DFT results

1. orthorhombic gallium(III) sulfide (Ga2S3) (Imm2): PW91 calculated band gap 1.48 eV [experiment: Ga2S3 (monoclinic, Cc): band gap = 3.05 eV (single crystal, 300 K, thermoreflectance)]
2. monoclinic zirconium dioxide(001) surface, 5.3-Å-thick slab: DFT (LDA) calculated band gap 3.80 eV [experiment: bulk ZrO2 (P21/c): band gap = 5.5 eV]
3. trigonal Rb2PdC2 (P-3m1): HSE06@PBE calculated band gap 2.55 eV [experiment: optical gap = 2.77 eV (at the absorption edge's inflection point, at an unstated temperature, by diffuse reflectance, on a powder)]
4. monoclinic HfW2MoN4 (Pm): rVV10 calculated band gap 0.00 eV
5. cubic Ag4SO (P-43m): DFT-PBEsol calculated band gap 0.80 eV
6. tetragonal tin monophosphide(100) surface, 7.6-Å-thick slab: PW91 calculated band gap 0.00 eV
7. TiO2(B) (C2/m): HSE03 calculated band gap 4.05 eV [experiment: band gap = 3.0 eV (TiO2 (B), n-type)]
8. InAl2As2P (P3m1): DFT-PBEsol calculated band gap 0.88 eV